First-principles data

Sc12Ni5Sb in Immm | r2SCAN (remark: the magnetic order is undecided) | net spin moment: 0.08 μ_B/atom
Sc3In2Te6 in #12 | r2SCAN+rVV10, from the Fermi surface | mean intraband plasma frequency: 2.07 eV
Y3SbSe2 in P-3m1, spin-orbit: if heavy | Eliashberg theory (on r2SCAN's linear response, with PBEsol's spin-orbit correction) | ξ_clean (r²SCAN, incl. spin-orbit coupling correction, if any): 462 nm | λ⟨ω²⟩ (r2SCAN, with any SOC correction): 105 meV²
Sc3MoN4 in #13 | HSE06 (remark: without scattering by spins) | lattice contribution to the a-axis thermal conductivity at room temperature (HSE06 + BTE): 12.26 W/(m·K) | κ_lat along the b axis at room temperature from the phonon Boltzmann equation in HSE06: 10.10 W/(m·K) | phonon thermal conductivity along c at room temperature from Boltzmann transport calculations with the HSE06 hybrid functional: 13.84 W/(m·K) | average lattice thermal conductivity without isotope scattering at room temperature from the Boltzmann transport equation using HSE06: 12.39 W/(m·K) | maximum directional lattice thermal conductivity κ_lat at room temperature (BTE with HSE06 force constants): 13.84 W/(m·K)
spinel MnFe2O4 in #227 | r2SCAN+U, Reuss's bound at 300 K | r2SCAN+U Reuss bulk modulus BR at room temperature: 166.5 GPa; vs experiment: bulk modulus = 185 GPa (spinel)
InSI in #88 | HSE06 | theoretical minimum direct energy gap: 2.86 eV | theoretical Eg (with SOC): 2.65 eV | D_calc: 3.72 g/cm^3 | E_hull (compound itself excluded from the hull): -20 meV atom⁻¹; vs experiment: InSI (tetragonal): density = 4.11 g/cm³ (experimental density, not X-ray)
NiAs-type CuSn | r2SCAN | G: 42 GPa | elastic modulus (E): 108 GPa
Lu2ZnS4 in Pnma, (101) surface | r2SCAN | E_vac − E_VBM: 5.74 eV
Na3AlP2 in #72 | HSE06 | theoretical band gap Eg: 2.17 eV
Ga4P3N in #38 | Boltzmann equation in r2SCAN+rVV10 (remark: without scattering by electrons) | max-to-min anisotropy ratio of the phonon thermal conductivity at room temperature from r²SCAN BTE calculations: 1.46 | smallest principal value of the lattice thermal conductivity tensor at room temperature from the Boltzmann transport equation with r²SCAN: 17.61 W/(m·K) | isotropically averaged lattice contribution to the thermal conductivity at room temperature (vdW-corrected r2SCAN): 21.3 W/(m·K)
CuIn5Se4S4 in #111 | r2SCAN+rVV10 | D_calc: 4.93 g/cm^3 | E_hull (compound itself excluded from the hull): 38 meV atom⁻¹ | cohesive energy (E_coh): 3.53 eV per atom
Pd5AlSb in #123 | r2SCAN | volume per atom: 16.4 Å^3/atom
Ba3TeO4Br2 in Amm2, (001) surface | r2SCAN | surface energy γ: 0.27 J m⁻²
Ti10Sn3Sb3 in #189 | PBEsol | formation energy: -0.48 eV per atom
RbCaF3 in #62 | r2SCAN, without spin-orbit coupling, over all directions | electron effective mass m*: 0.52 m0
cubic HfV2O7 in #205 | r2SCAN | G: 34 GPa | elastic modulus (E): 89 GPa; vs experiment: HfV2O7 (Pa-3): Young's modulus = 73 GPa (film, nanoindentation)
MgCdSn2P4 in #82, temperature: 600, bands: hse06, carriers: electrons, doping: 19 | phonons at Γ and the response to a field (r2SCAN+rVV10) | static permittivity entered in the AMSET transport calculation: 11.7 | effective POP energy: 40 meV
In5As3Se3(010) surface in #8 | r2SCAN+rVV10 | E_vac − E_VBM: 5.75 eV
Na3BaGe3 in P63/m | r2SCAN | formation energy: -0.35 eV per atom
GaCrO3 in C2/c, (22-1) surface | r2SCAN+U | E_vac − E_VBM: 5.66 eV
brownmillerite-type Ca2Al2O5, temperature: 300 | Boltzmann equation in the hybrid HSE06 | HSE06-BTE ⟨κl⟩ at room temperature: 4.92 W/(m·K) | κL along the lowest-κ direction at room temperature (HSE06, BTE): 4.26 W/(m·K) | ratio of maximum to minimum directional lattice thermal conductivity at room temperature from the Boltzmann transport equation with HSE06: 1.32 | average fractional linewidth Γ/ω at room temperature from the HSE06 phonon BTE: 3.65 % | coherence (tunnelling) conductivity normalised to total κL at room temperature (HSE06 + BTE): 18.34 %
MgFeO4 in Cmcm | r2SCAN | D_calc: 3.35 g/cm^3 | E_hull (compound itself excluded from the hull): 143 meV atom⁻¹ | cohesive energy (E_coh): 4.52 eV per atom
La2Sn3Bi3 in #47 | r2SCAN+rVV10 | G: 17 GPa | elastic modulus (E): 46 GPa
Cd4Al6O12Te in I-43m, (211) surface | r2SCAN | surface energy γ: 1.33 J m⁻²
La2Al7 in C2/m, (31-2) surface | r2SCAN | work function φ: 3.68 eV
Zr5Sb3S(10-11) surface in #193 | PBEsol | surface energy γ: 1.32 J m⁻²
alpha-MnSe in #225 | r2SCAN | phonon MFP at 50% of cumulative κL at room temperature from the Boltzmann transport equation with r2SCAN: 11.0 nm | r2SCAN BTE 4ph share of heat-carrying phonon scattering at room temperature: 23.7 %
Sr3Cu2Si3 in #38 | r2SCAN | formation energy: -0.31 eV per atom
Hf2Fe7 in C2/m | r2SCAN+rVV10 | formation energy: -0.15 eV per atom
La6MnSn2S14 in #143 | r2SCAN (remark: without scattering by spins) | lattice thermal conductivity along the a axis at room temperature from the Boltzmann transport equation with r2SCAN: 1.28 W/(m·K) | lattice thermal conductivity along the b axis at room temperature (BTE, r2SCAN): 1.28 W/(m·K) | κL along c at room temperature (r2SCAN-BTE): 1.47 W/(m·K) | κL (avg., isotopically pure, 300 K, r2SCAN-BTE): 1.35 W/(m·K) | maximum directional lattice thermal conductivity at room temperature from the Boltzmann transport equation with r2SCAN: 1.47 W/(m·K)
SrMgCl4 in #88 | HSE06 | theoretical band gap Eg: 6.70 eV
Ba2TeCl2 in #164 | r2SCAN | formation energy: -2.61 eV per atom